According to DFT (PBEsol), ZnAl2O4 (space group P-42m) has a V/N of 11.7 Å3/atom. Experiment gives ZnAl2O4 (Fd-3m) a volume of 9.44 Å³/atom (diffraction).
According to DFT (PBEsol), orthorhombic Fe5NiPdPt (space group Immm) has a V/N of 12.2 Å3/atom.
According to DFT (PBEsol), rhombohedral Ag3AlNi3Ru (space group R3m) has a V/N of 13.6 Å3/atom.
According to r2SCAN meta-GGA, Y3PdCd2 (space group P4/mmm) has a ρ_calc of 6.776 g/cc, a mean distance to the closest neighbouring atom of 3.131 Å, a lattice parameter along the a axis of 3.629 Å, a length of lattice vector c of 11.12 Å and a ⟨dNN⟩ (Cd site, 14-fold coordination) of 3.410 Å.
At the r2SCAN+D3(BJ) level, monoclinic P4S9 (tetraphosphorus nonasulfide) (space group P21/c) (uniaxial [100] strain of +2%) shows a lattice parameter along the a axis of 8.701 Å, a lattice parameter b of 12.46 Å, a length of lattice vector c of 13.14 Å, a ρ_calc of 2.099 g/cc, a mean distance to the closest neighbouring atom of 2.015 Å and a distance from sulfur to the closest atom in its first coordination shell of 1.911 Å. As measured, P4S9 (P21/c) has b = 12.637, c = 13.166 Å (X-ray diffraction, on the paper's own axes). As measured, unstrained P4S9 (phase not stated) has a density of 2.08 g/cm³.
According to optB88-vdW, tetragonal Ga5IrLa (space group P4/mmm) (at the lattice parameters of LaCoGa5) has a D(E) averaged from about 0.2 eV below to about 0.2 eV above EF of 0.300 states/eV per atom.
According to DFT-LDA, hexagonal TaP (tantalum monophosphide) (space group P63/mmc) has a c13 of 31.38 GPa, a c33 of 484.6 GPa, a c44 of 28.36 GPa and an isotropic Poisson ratio (VRH) of 0.389.
According to DFT (PBEsol), Ti2FePtCo2Al2 (space group P-4m2) has a magnetization M of 0.12 μB/atom.
According to DFT (PBEsol), trigonal Au3Ga6Pd (space group P3m1) (at p = 8 GPa) has a calculated bandgap energy of 0.00 eV.
At the optB86b-vdW level, hexagonal SiS2 (silicon(IV) sulfide) (space group P6322) shows a calculated bandgap energy of 1.40 eV.
At the DFT (PBEsol) level, tetragonal MgSe4Y2 (space group I-4) shows a c11 of 18.44 GPa, a c12 of 19.71 GPa, a c13 of 16.29 GPa, a c33 of 28.68 GPa and a c44 of 6.77 GPa.
According to r2SCAN+rVV10, monoclinic C10H10Br2N2Pd (space group C2/m) has a V/N of 11.7 Å3/atom.
At the SCAN+rVV10 level, HfZrTi2S4Se4 (space group C2/m) (at 2 GPa) shows a V/N of 21.2 Å3/atom.
At the GAM level, trigonal Hg4STe3 (space group P3m1) shows a c44 of 9.89 GPa, an isotropic Poisson ratio (VRH) of 0.348, an aggregate compressional wave velocity VP of 2.452 km s⁻¹, a transverse wave speed cT in a polycrystalline solid of 1.183 km s⁻¹ and a Debye temperature from elastic constants of 119.2 K.
According to SevenNet-l3i5 (machine-learned potential), rhombohedral F6InSb (space group R-3) has a V/N of 17.3 Å3/atom.
At the SG4 level, cubic Ga2SeTi6 (space group Fm-3m) shows a V/N of 17.3 Å3/atom.